formula; space group; system; functional; remark; result; lab value
LaPdCuSn2; P2_1/m, No. 11; (010) surface, thickness t = 11.1 Å; r2SCAN+SOC; doubtful: it includes the strain energy of another functional's geometry; surface energy per unit area 1.05 J m⁻²; -
ZnMn2SnO6; R3, No. 146; neutral vacant Mn site (site 1 of 2), 40-site supercell, all Δμ = 0 relative to the elemental phases; BLYP; doubtful: it includes the strain energy of another functional's geometry; formation enthalpy 1.70 eV; -
Ba2Al7Ge; P-4m2; neutral C interstitial, 40-atom cell, from the pure elements; r2SCAN meta-GGA; -; formation enthalpy 0.92 eV; -
PbFAt; P4/nmm, No. 129; atomically thin sheet, 1-layer slab; HSE06 hybrid DFT; -; calculated energy gap 2.51 eV; -
Ag6InGa8; R-3; -; vdW-DF-cx; doubtful; density of states N(E) averaged over approximately E_F ± 0.4 eV 0.278 states/eV per atom; -
KAuCl2; C2/m, No. 12; -; HSE06 hybrid DFT; -; calculated energy gap 5.04 eV; -
Mg3PdGa2Al3; P-62m, No. 189; -; PET-OMat-S (machine-learned potential); -; bulk elastic modulus 67 GPa; -
Cu2GeTe3; Cm; Pb substituting for Ge, 1 in 5; optPBE-vdW; doubtful: it includes the strain energy of another functional's geometry; substitution energy E_sub 0.06 eV; -
Sr4FeCo3N8; Cm, No. 8; -; r2SCAN meta-GGA; -; "calculated density 5.193 g/cm³; avg. NN distance r_NN 1.950 Å; cell length a 10.98 Å; lattice parameter b 5.519 Å; c 7.339 Å; lattice parameter β (conventional cell) 90.29 degrees"; -
In2SiO5; P-1, No. 2; Mg replacing In (site 4 of 4), 1/8 substitution; HSE06 hybrid DFT; -; "calculated largest energy gap near the Fermi level 3.853 eV; calculated highest occupied to lowest unoccupied eigenvalue gap 0.240 eV; M_tot per cell 1 Bohr magnetons; highest spin magnetic moment among all atomic sites 0.421 Bohr magnetons"; -
Ni6BSn2; Fm-3m, No. 225; (111) surface, thickness t = 13.0 Å; r2SCAN+rVV10; -; surface energy per unit area 1.65 J m⁻²; -
Ba3Ag2Au2In2; Cm, No. 8; -; PET-MAD-S 1.6 (machine-learned potential); -; "shear modulus (VRH average) 15.75 GPa; isotropic Young's modulus in the Voigt–Reuss–Hill (VRH) scheme 41.71 GPa; highest Gamma-point phonon wavenumber of the calculated cell 140.6 1/cm; enthalpy of mixing ΔH_mix from the C2/m end members Ba3Au4In2 and Ba3Ag4In2 -1.514 meV per atom; isotropic Poisson ratio (VRH) 0.324; polycrystalline longitudinal sound velocity 2.791 km s⁻¹"; -
Sr2Hg3Al; P-6m2, No. 187; -; r2SCAN meta-GGA; -; density of states N(E) averaged over approximately E_F ± 0.4 eV 0.506 states/eV per atom; -
Rb2NaIrBr6; P-3m1, No. 164; (10-10) surface, thickness t = 19.1 Å; HSE06 hybrid DFT; -; valence band maximum below the vacuum level 5.84 eV; -
Ti5WMn4; P4/mmm, No. 123; -; MACE-MPA-0 (machine-learned potential); -; lowest zone-center optical phonon frequency (negative if imaginary) 48.01 1/cm; -
BaLaTe2; R-3m, No. 166; (11-20) surface, thickness t = 4.6 Å; DFT (PBEsol); -; surface energy per unit area 0.63 J m⁻²; -
K2Li3I5; C2/m; neutral Li vacancy (4-fold site), 30-atom cell; DFT (PBEsol); -; "calculated largest energy gap near the Fermi level 3.864 eV; calculated highest occupied to lowest unoccupied eigenvalue gap 0.000 eV"; -
V10Mn; C2/m, No. 12; (001) surface, thickness t = 9.7 Å; r2SCAN+rVV10; -; vacuum work function 4.01 eV; -
ordered In0.375Ga0.25Al0.375P; Pm, No. 6; neutral O at an interstitial site, 32-site supercell, all Δμ = 0 relative to the elemental phases; BEEF-vdW; doubtful: it includes the strain energy of another functional's geometry; formation enthalpy -1.92 eV; -
RbCuO; I4/mmm; -; r2SCAN meta-GGA; -; "cell length a 9.474 Å; c 5.824 Å"; a = 9.541, c = 5.812 Å (diffraction)
Sr2PtZn3Ga4; P-4m2; neutral Sr vacancy, 30-atom cell, from the pure elements; rVV10; doubtful: it includes the strain energy of another functional's geometry; formation enthalpy 2.79 eV; -
ordered W0.625Mo0.375; Pmm2, No. 25; neutral vacant Mo site (next to 6 Mo and 2 W), 32-atom supercell, W-rich conditions; HSE06 hybrid DFT; doubtful: it includes the strain energy of another functional's geometry; formation enthalpy 4.10 eV; -
Sr2AlNbO6; Fm-3m; Co substituting for Nb, 1 in 4; r2SCAN+rVV10; -; "M_tot per cell 2 Bohr magnetons; highest spin magnetic moment among all atomic sites 1.342 Bohr magnetons"; -
Ag2Sn3Se8; C2/m; -; HSE06 hybrid DFT; -; calculated highest occupied to lowest unoccupied eigenvalue gap 0.000 eV; -